Within PBEsol, a neutral vacant Al site (Va_Al) in Al2Pd5 (P-1, #2) (28-site supercell, μ_Al at the Al-rich limit) is found to have a formation energy E_f of 3.24 eV. Within HSE06, an I dopant on a S site (I_S) (next to 2 Be) in Be2MgS3 (Cc, #9) (substituted fraction x = 1/18) is found to have a theoretical maximum gap around the Fermi energy of 3.873 eV and a theoretical E_gap (HOMO-LUMO) of 0.000 eV. A neutral Sn-on-Au antisite (site 3 of 4) in Au9Ag2Sn (P4/mmm) (24-atom cell, from the pure elements) was studied in r2SCAN (remark: doubtful), where its formation energy E_f equals -0.04 eV. Within BEEF-vdW, TaNbAu4 (Cmmm) is found to have an electronic DOS in a window of about ±0.4 eV centered on the Fermi energy of 0.387 states/eV per atom and a ΔH_mix relative to NbAu2 (P6/mmm) and TaAu2 (P6/mmm) of -2.793 meV atom⁻¹. Within r2SCAN, a Ti dopant on a Mg site (Ti_Mg) in chalcopyrite MgP2Si (substituted fraction x = 1/8) (remark: doubtful) is found to have a theoretical maximum gap around the Fermi energy of 0.873 eV. Experiment gives undoped MgP2Si (chalcopyrite, I-42d) a band gap of 2.34 eV (UV-vis-NIR transmittance). Hf2PdCu (P4/mmm) was studied in PBEsol (remark: without LO-TO splitting), where its top zone-centre optical mode equals 159 cm^-1. SrMgAg5 (I-4m2) was studied in MACE-MPA-0 (machine-learned potential), where its minimum optical phonon frequency ω_min at the Γ point (imaginary modes negative) equals 57.19 cm^-1. Within LDA, a (101)-oriented film of Si2Ti2W (thickness t ≈ 11 Å (ordered-cell indices), Zr substitution at the outermost Ti sites) is found to have an electronic DOS in a window of about ±0.2 eV centered on the Fermi energy of 0.529 states/eV per atom.